rhombohedral Al2GaIn2N5 [R3m, rhombohedral] (uniaxially strained by +1% along [1-100]) was studied in DD-r2SCANH, where its calculated smallest direct gap equals 2.325 eV.

Within r2SCAN+D3(BJ), ZrSn2Se6 [R-3] is found to have a calculated smallest direct gap of 0.712 eV.

NbOsSb [F-43m] was studied in r²SCAN, where its calculated smallest direct gap equals 1.850 eV.

Within HSE, BaZrAs2O8 [C2/m] is found to have a calculated smallest direct gap of 5.810 eV.

rhombohedral ordered In0.75Al0.25As [R3m, rhombohedral] was studied in revTPSS, where its calculated smallest direct gap equals 0.227 eV.

Within r²SCAN, cubic Ca2C [Fm-3m, cubic] is found to have a calculated smallest direct gap of 0.413 eV.

Within GGA-PBEsol, trigonal BeCd2SeTe2 [P3m1, trigonal] is found to have a calculated smallest direct gap of 0.530 eV.

tetragonal Ga4NAs2Sb [I-42m, tetragonal] was studied in TASK, where its calculated smallest direct gap equals 0.933 eV.

Within r2SCAN+rVV10, triclinic ordered Sn0.25Ge0.75O [P1, triclinic] (+2.25% biaxial strain in (001), no Poisson relaxation) is found to have a calculated smallest direct gap of 1.926 eV.

Within HSE, triclinic MoLuO4Br [P-1, triclinic] (uniaxially strained by +1.6% along [001]) is found to have a calculated smallest direct gap of 3.513 eV, a strain energy of 1.297 meV per atom and an axial stress under uniaxial loading (tensile positive) of 1.483 GPa.

monoclinic Pb4S2SeTe [Cm, monoclinic] was studied in HSE, where its calculated smallest direct gap equals 1.532 eV.

In the lab, Cd0.5Zn0.5S0.5Se0.5 (wurtzite, P63mc) shows a band gap of 2.45 eV (film, 300 K, optical transmission). CdZnSSe [R3m] (-4.5% uniaxial strain along [0001]) was studied in r2SCAN+rVV10, where its calculated smallest direct gap equals 1.217 eV.